First-principles data

Crystal	Space group	Functional	Remark	Result	measured
hexagonal CaAuP	P6_3/mmc, no. 194	BEEF-vdW	-	average volume per atom 21.7 Å³ per atom	volume = 20.47 Å³/atom (diffraction)
monoclinic Li2ZnSiS2Te2	C2, no. 5	DFT (PBEsol)	-	ε(0) 9.3	-
cubic NbCo2Sn	-	HISS	-	theoretical band gap 0.00 eV	-
orthorhombic Rb2Li2CaZnSe4	C222, no. 21	r2SCAN meta-GGA	-	largest Se–ligand distance in the first coordination shell 2.776 angstrom	-
Sc2HfO5	C2/c	DFT (PBEsol)	doubtful	average electron effective mass 1.67 m0	-
YPt2Cu	I4/mmm	DFT (PBEsol)	without LO-TO splitting	highest optical phonon frequency at Γ 203 1/cm	-
monoclinic AgCuCdGeSe2S2	C2, no. 5	PET-OMAD-S+D3(BJ) (machine-learned potential)	-	polycrystalline shear modulus in the Voigt-Reuss-Hill approximation 17.36 GPa; Young's modulus (Voigt–Reuss–Hill average) 48.12 GPa; frequency of the highest optical mode at Γ in the computed cell 353.4 1/cm; E_mix (ref. AgCuCdGeSe4 and AgCuCdGeS4, both I-4) 4.350 meV per atom; Hill-averaged Poisson ratio 0.386; polycrystalline P-wave velocity 4.093 km/s	-
tetragonal CaHg2Zn2Se5	I-4m2, no. 119	r2SCAN meta-GGA	-	average electron effective mass 0.11 m0	-